{"formula": "CrMn₃O₈", "sg": "P2/m, no. 10", "xc": "r²SCAN+U", "volume [Å³/atom]": 10}
{"formula": "CuCr2Se4", "sg": "Fd-3m", "xc": "r²SCAN+rVV10", "volume [Å³/atom]": 20, "experiment": "volume 19.72 Å³/atom (293 K, diffraction)"}
{"formula": "NiTa₂Te₂", "sg": "C2/m, no. 12", "xc": "r²SCAN+rVV10", "formation energy [eV/atom]": -0.3}
{"formula": "Gd2Co5B4", "sg": "Fmmm", "xc": "r²SCAN", "density [g/cm³]": 8.68, "energy above competing phases [meV/atom]": 21, "cohesive energy [eV/atom]": 5.55, "states at Fermi level [per eV per atom]": 0.29}
{"formula": "CoTaTe", "sg": "R-3m", "xc": "r²SCAN+rVV10", "net magnetic moment [μB/atom]": 0.0}
{"formula": "B2 HgPr", "xc": "GGA-PBE", "remark": "4f moments left out", "largest atomic moment [μB]": 0.21, "magnetisation [T]": 0.09, "size of the spin polarisation at Fermi level [%]": 40, "lead of parallel spins over the best other order [meV per magnetic atom]": 12}
{"formula": "TlReO4", "sg": "Cmcm", "xc": "r²SCAN", "net magnetic moment [μB/atom]": 0.0}
{"formula": "CoFe₃P₄", "sg": "Pmc2₁, no. 26", "xc": "r²SCAN", "net magnetic moment [μB/atom]": 0.0}
{"formula": "tetragonal CrB", "sg": "I41/amd", "case": "no spin", "xc": "r²SCAN", "volume [Å³/atom]": 8, "experiment": "CrB (Cmcm): volume 8.55 Å³/atom (diffraction)"}
{"formula": "Li3NiO3", "sg": "P312", "xc": "r²SCAN", "volume [Å³/atom]": 8}
{"formula": "AlB₃O₆", "sg": "P1̄, no. 2", "xc": "r²SCAN+rVV10", "volume [Å³/atom]": 9}
{"formula": "tetragonal CsPb2Br5", "sg": "I4/mcm", "xc": "GGA-PBE", "density [g/cm³]": 5.28, "energy above competing phases [meV/atom]": 6, "cohesive energy [eV/atom]": 2.86}